Calculated properties

According to DFT-LDA, Ba2Hg3O4I2 in C2/m has a calculated Eg (direct) of 2.24 eV.
At the HSE level, OsSb2Te in C2 shows a calculated Eg (direct) of 0.37 eV.
According to HSE, Rb2PoBr6 in P42/m has a calculated Eg (direct) of 3.91 eV.
According to r²SCAN, Na4CuMn5O10 in C2/m has a calculated Eg (direct) of 0.97 eV.
According to HSE, BaThTeO6 in P-6c2 has a calculated Eg (direct) of 4.06 eV.
At the r²SCAN level, Li2Pd3O7 in P3 shows a calculated Eg (direct) of 1.60 eV.
At the r²SCAN0 level, MgB2O4 in C2 shows a calculated Eg (direct) of 10.39 eV and a crystal density of 3.40 g/cm^3.
At the HSE level, TlCaI3 in Cmcm shows a calculated Eg (direct) of 4.23 eV.
At the HSE level, β-Ga2Se3 in Cc shows a calculated Eg (direct) of 2.15 eV. In the lab, it shows a band gap of 2.28 eV (optical absorption edge).
At the HSE level, AgTaSe3 in Pnma shows a calculated Eg (direct) of 0.81 eV.
At the r²SCAN+U level, brownmillerite-type Ca2Cr2O5 shows a calculated Eg (direct) of 1.15 eV.
According to r²SCAN+rVV10, K2PdBr3F3 in Fmm2 has a calculated Eg (direct) of 0.90 eV.